AgAuCs2S4Ti (space group C222, #21), 1 GPa; HISS+SOC; volume per atom: 27 Å³ per atom
Zn3SnSe4 (space group I-42m); HSE; volume per atom: 26 Å³ per atom
BaSrPb2O6 (space group Imm2); HISS; volume per atom: 15 Å³ per atom
Al4S4SeTe (space group Cm, #8); HSE06+D3(BJ); volume per atom: 21 Å³ per atom
AgCu2InSe4 (space group I-42m, #121); PET-MAD-S 1.6 (machine-learned potential); volume per atom: 24 Å³ per atom
GeTi (space group P4/mmm, #123); r²SCAN; volume per atom: 16 Å³ per atom
LAO (space group Imma, #74); SCAN+rVV10; volume per atom: 11 Å³ per atom [observed: LaAlO3 (Pm-3m): volume 11.11 Å³/atom (diffraction)]
BaGeIn2Zn (space group Imm2, #44); PET-OMat-S (machine-learned potential); volume per atom: 27 Å³ per atom
Nb4N5 (space group I4/m), +0.75% uniaxial strain along [100]; HSEsol; volume per atom: 11 Å³ per atom [observed: unstrained Nb4N5 (I4/m): volume 11.28 Å³/atom (diffraction)]
Rh3SbZn2 (space group P-3m1, #164); BEEF-vdW; volume per atom: 15 Å³ per atom
ZrSHCl (space group R3m), -2.4% uniaxial strain along [1-100]; HSE06+D3(BJ); volume per atom: 16 Å³ per atom
AgCuInPd (space group P4mm, #99); HSE; volume per atom: 17 Å³ per atom
cesium hexafluoroosmate(V) (space group R-3, #148), ε_[1-100] = -1.5%, uniaxial; HSE (remark: doubtful: two programs disagree under PBEsol); volume per atom: 19 Å³ per atom
molybdenum diarsenide (space group C2/m, #12), -0.8% isotropic strain within the (001) plane; HISS; volume per atom: 16 Å³ per atom [observed: unstrained MoAs2 (C2): volume 16.77 Å³/atom (diffraction)]
TiSiO4 (space group Pnc2); GGA-PBEsol; volume per atom: 9 Å³ per atom
Al2InN3 (space group P3m1, #156); PET-OMat-S (machine-learned potential); volume per atom: 12 Å³ per atom
Hg2MgS5SeZn3 (space group Cm, #8); r²SCAN; volume per atom: 23 Å³ per atom
AlVPd2 (space group P4/mmm); r²SCAN; volume per atom: 14 Å³ per atom
CaFH2Rb (space group P4/mmm, #123), ε_[100] = -0.8%, uniaxial; PET-MAD-S 1.6+D3(BJ) (machine-learned potential); volume per atom: 18 Å³ per atom
HfRu2Sb2Zr (space group P-4m2, #115); r²SCAN; volume per atom: 21 Å³ per atom
ZnAl2ZrN4 (space group Pm); HSE; volume per atom: 12 Å³ per atom
Bi2N (space group I41/amd, #141); PET-OMat-S (machine-learned potential); volume per atom: 22 Å³ per atom
WPtNi (space group P4/nmm); HSE; volume per atom: 14 Å³ per atom
sodium tetraiodoindate (space group I-4, #82); GGA-PBEsol (remark: doubtful: it relaxed to a cell whose proportions differ from the given one's by over 8%); volume per atom: 47 Å³ per atom [observed: NaInI4 (P21/c): volume 42.34 Å³/atom (diffraction)]